Formula & Space group & System & Theory & Remark & Result & lab value \\
\hline
SnGeO4 & P-421m & (100) surface, 9.2 Å film & PBE0@PBE & - & calculated lowest direct bandgap 4.064 eV & - \\
FeB-type HfSi & Pnma & (001) surface, 12.9 Å film & LDA & - & density of electronic states g(E) within roughly 0.2 eV on either side of the Fermi level 0.605 states/eV per atom & - \\
wurtzite CdS & P6_3mc, No. 186 & P incorporated on the S sublattice (P_S), under +0.75% of biaxial strain in the (0001) plane, 1 in 18 & LDA & doubtful: the moment doesn't fit the electron count, so bands are partly filled on this k-mesh & total spin moment per cell 0.526 μB; largest single-site spin moment (m_max) 0.188 μB & - \\
InAlPSb & P3m1, No. 156 & - & PBE+D3(BJ) & doubtful: it includes the strain energy of another functional's geometry & formation energy -0.08 eV atom⁻¹ & - \\
Ge4SSe3 & Pm, No. 6 & - & LDA & doubtful: it includes the strain energy of another functional's geometry & formation energy -0.21 eV atom⁻¹ & - \\
SiGe & Pmma, No. 51 & (001) face, 16.6 Å film, hydrogen-capped & HSEsol & - & electron affinity χ 3.59 eV & - \\
InN & F-43m, No. 216 & (110) face, 14.3 Å film & PBE & - & specific surface energy 1.26 J/m^2 & - \\
ScAlBr6 & R-3, No. 148 & - & PBE & - & me* 1.11 m₀ & - \\
Pt2GeSi & Pmn2_1, No. 31 & (100) face, 3.7 Å film & PBE & - & density of electronic states g(E) within roughly 0.2 eV on either side of the Fermi level 0.483 states/eV per atom & - \\
YNbO4 & P2_1, No. 4 & - & PBEsol & - & average bond length from Nb to its 7 closest atoms 2.061 Å & - \\
ZnIn2GeO6 & R-3 & Bi substituting for Ge, 1 in 4 & PBE & - & lattice parameter along the a axis 5.477 Å; lattice parameter c 14.23 Å; mean dopant–neighbour distance over the 6 closest atoms 2.203 Å; change in average atomic volume 6.109 % & - \\
Ga8Se5S3 & P3m1, No. 156 & neutral vacancy on the Ga sublattice (V_Ga) (site 1 of 8), 48-atom cell, from the pure elements & PBE+D3(BJ) & - & formation energy E_f 3.26 eV & - \\
Ba2HfZrO6 & P4/mmm & N substituting for O (next to 1 Hf and 1 Zr), 16.7% N & SCAN & - & total spin moment per cell 1 μB; largest single-site spin moment (m_max) 0.593 μB & - \\
Fe3Sn & P6_3/mmc, No. 194 & (0001) face, 4.3 Å film & PBE & doubtful: it includes the strain energy of another functional's geometry & specific surface energy 1.26 J/m^2 & - \\
CGeSi4 & Imm2, No. 44 & (010) face, 5.4 Å film & PBE & - & vacuum work function 5.08 eV & - \\
BaCd2CTe & P3m1 & - & PBEsol & doubtful: it includes the strain energy of another functional's geometry & formation energy 0.07 eV atom⁻¹ & - \\
AuCuSn2 & P-3m1, No. 164 & (10-10) face, 7.3 Å film & r2SCAN+rVV10+SOC & - & density of electronic states g(E) within roughly 0.2 eV on either side of the Fermi level 0.508 states/eV per atom & - \\
CdTe & - & - & r2SCAN & - & volume per atom 35.3 Å^3/atom & volume 34.01 Å³/atom (diffraction) \\
anatase TiO2 & - & (110) face, 4.0 Å film & PBE & - & calculated bandgap energy 1.82 eV & bulk TiO2 (anatase, I41/amd): band gap 3.2 eV (bulk) \\
B1 ScN & - & (001) face, 6.8 Å film & HSE03 & - & ionisation energy 3.94 eV & - \\
PbTiO3 & P-1, No. 2 & Sb incorporated on the Pb sublattice (Sb_Pb), 1 in 8 & PBE0 & - & calculated gap between the highest occupied and lowest unoccupied levels 0.000 eV & - \\
PbSn4Se5 & I4/mmm, No. 139 & - & MACE-MPA-0 (machine-learned potential) & - & Voigt–Reuss–Hill shear modulus 19.76 GPa; isotropic Young's modulus in the Voigt–Reuss–Hill (VRH) scheme 51.93 GPa; elastic stiffness constant C11 73.13 GPa; elastic stiffness constant C12 50.41 GPa; elastic stiffness constant C13 16.24 GPa; elastic stiffness constant C33 106.8 GPa & - \\
Hf2PbSiO8 & I-4m2, No. 119 & - & PBEsol & - & harmonic mean of the directional hole effective masses 1.460 m₀ & - \\
HfZr2Se5Te & Cm, No. 8 & - & PBE+D3(BJ) & - & average interlayer spacing 6.176 Å & - \\
AlIn5P2As3Sb & P1, No. 1 & - & r2SCAN & - & harmonic mean of the directional hole effective masses 0.140 m₀; excess enthalpy over a mechanical mixture of Cm Al6P2As3Sb and Cm In6P2As3Sb -4.175 meV per atom & - \\
TaNb3 & Fm-3m, No. 225 & (110) face, 9.3 Å film & PBE & - & density of electronic states g(E) within roughly 0.2 eV on either side of the Fermi level 1.238 states/eV per atom & - \\
HfTi7N4 & Amm2, No. 38 & neutral vacancy on the N sublattice (V_N) (site 1 of 3), 24-atom cell, from the pure elements & PET-MAD-S 1.6 (machine-learned potential) & - & formation energy E_f 4.82 eV & - \\
SnGe & P63mc & (10-10) surface, 11.1 Å film, hydrogen-capped & PBE & - & ionisation energy 4.42 eV & - \\
TaNbW2Si8 & Cmm2, No. 35 & (010) face, 4.0 Å film & PBEsol & - & vacuum work function 4.45 eV & - \\
ScAl2N3 & Cm, No. 8 & - & PET-OMAD-S+D3(BJ) (machine-learned potential) & - & formation energy -1.60 eV atom⁻¹ & - \\
Hf2TiNiSi4 & Pm & - & PET-OMat-S (machine-learned potential) & - & formation energy -0.53 eV atom⁻¹ & - \\
Mg2NiZnSn2 & R3m & (11-20) surface, 6.5 Å film & PBEsol & - & density of electronic states g(E) within roughly 0.2 eV on either side of the Fermi level 0.497 states/eV per atom & - \\